Q: What does PBE+D3(BJ) give for monoclinic Hf5S6Se4 (space group #8)?
A: The shortest Hf–X distance (X in the first shell) is 2.529 angstrom and the distance from hafnium to the furthest atom in its first coordination sphere is 2.674 angstrom.

Task: estimate the vdW-DF-cx result for trigonal TiSnS3Se (space group #156) (at 6 GPa).
Answer: mean atomic volume 18.8 A^3/atom

Task: estimate the PET-OMAD-S (machine-learned potential) result for rhombohedral Ti4C3 (space group #166) (-1.5% biaxial strain in the (10-10) plane).
Answer: mean atomic volume 12.3 A^3/atom

Q: What does r2SCAN give for orthorhombic PdPtGeSi (space group #26) (remark: doubtful: it includes the strain energy of another functional's geometry)?
A: The formation energy per atom is -0.51 eV per atom.

Q: What does PBE give for hexagonal BaO (space group #194)?
A: The static ε_r is 34.3.
In experiments on BaO (Fm-3m), the static permittivity is 34 (at 248 and 333 K, 600 MHz).

Q: What does GFN1-xTB (tight binding) give for W3MoS4Se4 (space group P3m1) (-3% biaxial strain in the (0001) plane, other dimensions held) (remark: doubtful)?
A: The harmonic average of the effective mass of holes over crystal directions is 1.263 m_e.

Q: What does PBE+D3(BJ) give for trigonal Pd3P2S8 (space group #164) (-1.5% uniaxial strain along [1-100])?
A: The harmonic average of the effective mass of holes over crystal directions is 1.185 m_e, the E(ε) − E(0) is 0.363 meV per atom and the uniaxial stress σ (positive in tension) is -0.308 GPa.

Q: What does PBE give for ZrTi3O8 (space group C2/m) (at 12 GPa)?
A: The mean atomic volume is 10.6 A^3/atom.

Q: What does LDA give for tetragonal Nb2KRbO6 (space group #123) (remark: doubtful)?
A: The harmonic average of the effective mass of holes over crystal directions is 1.427 m_e.

Task: estimate the PBE+D3(BJ) result for monoclinic TaSbSe5 (space group #6) (at 2 GPa).
Answer: unit-cell edge length a 5.370 angstrom, cell parameter along the b axis 3.953 angstrom, lattice constant c 8.949 angstrom, ρ_calc 6.193 g/cm³, average nearest-neighbor distance ⟨d_NN⟩ 2.551 angstrom and shortest Sb–X distance (X in the first shell) 2.631 angstrom

Q: What does PBE0 give for monoclinic AlInSc4N6 (space group #12)?
A: The calculated energy band gap is 2.73 eV.

Q: What does PBEsol give for tetragonal InAg2N2I (space group #119) (+1.5% biaxial strain in the (001) plane)?
A: The unit-cell edge length a is 4.321 angstrom, the lattice constant c is 11.25 angstrom, the ρ_calc is 7.678 g/cm³, the average nearest-neighbor distance ⟨d_NN⟩ is 2.353 angstrom, the shortest I–X distance (X in the first shell) is 3.055 angstrom and the distance from iodine to the furthest atom in its first coordination sphere is 3.055 angstrom.

Q: What does HSE06 give for stishovite (SiO2)?
A: The calculated minimum direct band gap is 7.110 eV.
Measurements on SiO2 (P42/mnm) find an optical gap of 8.75 eV (single crystal, 290 K, optical absorption threshold).

Q: What does PBEsol give for orthorhombic Al2In5PAs6 (space group #44) (-1% biaxial strain in the (001) plane)?
A: The distance from phosphorus to the furthest atom in its first coordination sphere is 2.549 angstrom and the (001) out-of-plane strain is 1.097 %.

Q: What does PBE give for KLaTi2O6 (space group Amm2)?
A: The CBM effective mass is 1.01 m_e.

Task: estimate the PBE result for orthorhombic Ti2CaBaO6 (space group #38) (+2% biaxial strain in the (001) plane, other dimensions held) (remark: without LO-TO splitting).
Answer: top zone-centre optical mode 666 1/cm

Q: What does PBE+U give for cubic CrK2CsF6 (space group #225)?
A: The unit-cell edge length a is 9.417 angstrom.

Q: What does PBE give for trigonal Ga2InScO6 (space group #164)?
A: The Debye temperature Θ_D from the average sound velocity is 542.2 K.

Q: What does rVV10 give for tetragonal SnCdCu2O4 (space group #99)?
A: The formation energy per atom is -0.79 eV per atom.

Q: What does PBEsol give for orthorhombic NbSc5 (space group #25)?
A: The ρ_calc is 4.007 g/cm³, the average nearest-neighbor distance ⟨d_NN⟩ is 2.904 angstrom, the unit-cell edge length a is 3.096 angstrom, the cell parameter along the b axis is 4.903 angstrom, the lattice constant c is 8.672 angstrom and the Sc-site bond distance averaged over the first neighbor shell is 3.181 angstrom.

Task: estimate the PBEsol result for α-GeTe (space group R3m).
Answer: formation energy per atom -0.11 eV per atom
When it is measured, the formation enthalpy is -49.5 kJ/mol (powder, 298 K).

Task: estimate the PBE result for tetragonal La2PN (space group #123).
Answer: K_0 86 GPa

Q: What does PBE give for hexagonal Pt2LaB (space group #180)?
A: The mean atomic volume is 17.9 A^3/atom.
As measured, Pt2LaB (P6222) has a volume of 17.38 Å³/atom (diffraction).

Task: estimate the SevenNet-l3i5 (machine-learned potential) result for monoclinic Ni2Pd3Co (space group #12) (-3% uniaxial strain along [001]).
Answer: mean atomic volume 13.4 A^3/atom